First-principles data

Crystal & Space group & Functional & Result & observed \\
\hline
langbeinite Cd$_2$O$_{12}$S$_3$Tl$_2$ & - & r2SCAN+rVV10 & cell parameter a 10.254 angstrom & a = 10.374 Å (diffraction) \\
Se$_4$Sn$_2$Sr & Fdd2 & rVV10 & cell parameter a 21.586 angstrom; lattice parameter b 21.630 angstrom; unit cell dimension c 14.830 angstrom & a = 21.892, b = 21.893, c = 13.547 Å (293 K, diffraction, on the paper's own axes) \\